Simulation summary

PBEsol+D3 run on beta-Ga2Se3 (Cc), +3% biaxial strain in the (010) plane finished: energy relative to the unstrained cell = 11.78 meV/atom, mean in-plane stress, positive in tension = 2.482 GPa
DFT (r2SCAN) run on rhombohedral BaPt2Cd (R-3m) finished: formation energy = -0.65 eV/atom
DFT (r2SCAN) run on rhombohedral Sc2GaAl2N5 (R3m) (remark: without LO-TO splitting) finished: highest zone-center phonon = 755 cm-1
DFT (r2SCAN) run on cubic CsKHgTe (F-43m) (remark: without LO-TO splitting) finished: highest zone-center phonon = 84 cm-1
DFT (r2SCAN) run on orthorhombic VCr3B2 (Fmm2), +1.6% strain applied along the [001] axis finished: lowest optical phonon at the zone centre (negative if imaginary) = -128.8 cm⁻¹
DFT-LDA run on tetradymite-type Bi2Te2Se (R-3m), -1.5% strain applied along the [1-100] axis (remark: without LO-TO splitting) finished: highest zone-center phonon = 153 cm-1 [measured: unstrained Bi2Te2Se (R-3m): highest zone-centre phonon = 154.7 cm⁻¹ (4 K, Raman scattering)]
DFT (r2SCAN) run on tetragonal B2NP (P-4m2), at a pressure of 2 GPa finished: lowest optical phonon at the zone centre (negative if imaginary) = 271.0 cm⁻¹, mean lattice thermal conductivity at 300 K = 87.68 W/(m K), lattice thermal conductivity across the c axis at 300 K = 95.94 W/(m K), lattice thermal conductivity along the c axis at 300 K = 71.17 W/(m K), mean lattice thermal conductivity at 300 K with a single isotope of each element = 92.73 W/(m K)
HSE06+D3(BJ) run on orthorhombic TiNBr (Pmmn), same cell size and shape as HfNBr finished: calculated band gap = 1.39 eV
hybrid DFT (HSE06) run on rhombohedral In2Ga2N3Sb (R3m) finished: density of states within about 0.2 eV of the Fermi level = 0.110 states/eV per atom
DFT (PBEsol) run on hexagonal BaRh3Sn2 (P6/mmm) finished: formation energy = -0.56 eV/atom
PBEsol+DMFT run on tetragonal Rh2Co3 (I4/mmm) finished: largest lasting moment of a d shell in the paramagnet = 0.932 μB, largest instantaneous moment of a d shell = 1.665 μB, mass enhancement of the quasiparticles = 2.258
r²SCAN+D3(BJ) run on orthorhombic SrAlGaTe4 (I222) finished: hole mass (harmonic mean over directions) = 0.315 m_e, highest zone-centre vibration of the computed cell = 327.7 cm⁻¹, energy of mixing from SrAl2Te4 and SrGa2Te4 in the I422 structure = 1.484 meV/atom
MACE-MPA-0 (machine-learned potential) run on orthorhombic TaCr2C2N (Amm2) finished: highest zone-centre vibration of the computed cell = 520.9 cm⁻¹
DFT (r2SCAN) run on monoclinic Ta2NiPdAl2 (C2/m) finished: volume = 14.6 Å³/atom
PET-OMat-S+D3(BJ) (machine-learned potential) run on trigonal Sr2SCl2 (P-3m1), same cell size and shape as Ca2SCl2 (remark: without LO-TO splitting) finished: highest zone-center phonon = 277 cm-1
PET-OMAD-S (machine-learned potential) run on tetragonal BaMgAl (I4/mmm), uniaxial [110] strain of +2%, laterally clamped finished: energy relative to the unstrained cell = 1.715 meV/atom, uniaxial stress, positive in tension = 0.869 GPa